DFT results

PbSc$_2$ZrO$_6$ (R32, rhombohedral) by QSGW => theoretical VBM–CBM gap 4.4 eV
Cr$_2$Ta$_2$C$_3$ (C2/m, monoclinic) by HSE06 => lowest zone-center optical phonon frequency (negative if imaginary) 139.7 cm⁻¹
C$_4$H$_5$IN$_2$O (P$\bar{1}$, triclinic) by r²SCAN+D3(BJ) => cell volume per atom 12 Å³/atom [experiment: volume = 12.42 Å³/atom (296 K, diffraction)]
B$_4$P$_3$As (P3m1, trigonal) by GLLB-SC (remark: doubtful) => electron effective mass m* 0.32 mₑ
B$_2$AsN (R3m, rhombohedral) by r²SCAN+SOC => cell volume per atom 10 Å³/atom
C$_{18}$H$_8$B$_2$N$_4$O$_4$ (P$\bar{1}$, triclinic) by rVV10 => cell volume per atom 11 Å³/atom [experiment: volume = 11.64 Å³/atom (173 K, diffraction)]
SrO2 (I4/mmm), +2% uniaxial strain along [100] by LDA => theoretical E$_g$^dir 2.501 eV
Mg$_2$ZrSnO$_6$ (R3, rhombohedral) by TPSS (remark: doubtful) => hole effective mass (harmonic mean over directions) 2.863 mₑ